Ho7FeI12 (R-3): theory against experiment

Volume. Calculations give 35.63 Å³/atom with r2SCAN+rVV10. In the lab it is 35.89 Å³/atom (293 K, diffraction).

Density. Calculations give 6.37 g/cm³ with r2SCAN+rVV10. Measurements give 6.323 g/cm³ (single crystal, 293 K, X-ray density, single-crystal X-ray diffraction).